Calculated properties

compound, space group, case, theory, result, expt.
tetragonal AgGaSnSiP₄, I4̄, -, r2SCAN, density 4.34 g/cm³; cohesive energy 3.57 eV/atom, -
hexagonal Pd₂Ge, P6̄2m, -, r2SCAN, shear modulus 44 GPa; Young's modulus 122 GPa, -
As2O5, C2/c, -, HSE06, volume 12.3 Å³ per atom, As2O5 (P212121): volume = 12.07 Å³/atom (diffraction)
monoclinic CaThNb₂O₈, C2, -, HSE06, calculated band gap 5.32 eV, -
hexagonal ScPt₂Ga₄, P6₃/mmc, -, r2SCAN, density 10.00 g/cm³; energy above competing phases 47 meV/atom; cohesive energy 4.59 eV/atom; states at Fermi level 0.45 per eV per atom, -
tetragonal yttrium(III) sulfide (Y₂S₃), P4̄m2, -, r2SCAN, shear modulus 48 GPa; Young's modulus 122 GPa, -
orthorhombic Ta₂Nb₆B, Cmcm, (041) surface, r2SCAN, work function 3.66 eV, -
monoclinic ZnPdO₃, C2/m, -, r2SCAN+rVV10, density 6.60 g/cm³; energy above competing phases 71 meV/atom; cohesive energy 3.88 eV/atom, -
MgCuSn, F-43m, -, PBEsol, density 5.89 g/cm³; energy above competing phases -38 meV/atom; states at Fermi level 0.33 per eV per atom, -
AlN, Fm-3m, -, HSE06, lattice thermal conductivity along a at 300 K by the Boltzmann equation in HSE06 80.67 W/(m K); lattice thermal conductivity along b at 300 K by the Boltzmann equation in HSE06 80.67 W/(m K); lattice thermal conductivity along c at 300 K by the Boltzmann equation in HSE06 80.67 W/(m K); free path beyond which half of the heat is carried at 300 K by the Boltzmann equation in HSE06 68.0 nm; mean lattice thermal conductivity with one isotope of each element at 300 K by the Boltzmann equation in HSE06 80.72 W/(m K); share of the heat-carrying phonons' scattering that is by four-phonon collisions at 300 K by the Boltzmann equation in HSE06 5.4 %, "AlN (P63mc): thermal conductivity = 260 W/(m K) (ceramic, >99.8% purity)"
V2WRe, P4/mmm, -, "the bands' velocities (r2SCAN, with PBEsol's spin-orbit correction)", "plasma energy in r2SCAN, with any correction for spin-orbit coupling 6.56 eV", -
monoclinic Ga₂Nb₄O₁₃, C2/m, -, HSE06, calculated least direct gap 4.26 eV, -
monoclinic Be₂Zn₇As₆, P2₁, temperature: 300, Boltzmann equation in the hybrid HSE06, "mean lattice thermal conductivity at 300 K by the Boltzmann equation in HSE06 2.12 W/(m K); lattice thermal conductivity in its worst direction at 300 K by the Boltzmann equation in HSE06 2.09 W/(m K); ratio of the best direction's lattice thermal conductivity to the worst's at 300 K by the Boltzmann equation in HSE06 1.02; mean width of the phonons, as a share of their frequency, in HSE06 at 300 K 4.0 %; share of the lattice thermal conductivity that is tunnelling between modes in HSE06 at 300 K 15 %", -
CuBeAuSiTe4, I-4, "temperature: 600, bands: hse06, carriers: electrons, doping: 19", r2SCAN's bands fitted to HSE06's (with spin-orbit coupling), "band gap of the bands used, in HSE06 with spin-orbit coupling 1.17 eV", -
Zn2SeS, R3m, temperature: 300, r2SCAN, lattice thermal conductivity in its best direction at 300 K by the Boltzmann equation in r2SCAN 17.48 W/(m K); mean lattice thermal conductivity with one isotope of each element at 300 K by the Boltzmann equation in r2SCAN 18.01 W/(m K); share of the heat-carrying phonons' scattering that is by four-phonon collisions at 300 K by the Boltzmann equation in r2SCAN 13.0 %; free path beyond which half of the heat is carried at 300 K by the Boltzmann equation in r2SCAN 212.0 nm; lattice thermal conductivity along a at 300 K by the Boltzmann equation in r2SCAN 17.48 W/(m K); lattice thermal conductivity along b at 300 K by the Boltzmann equation in r2SCAN 17.48 W/(m K), -
NaCu2VS4, P-42m, -, r2SCAN, volume 24.7 Å³ per atom, -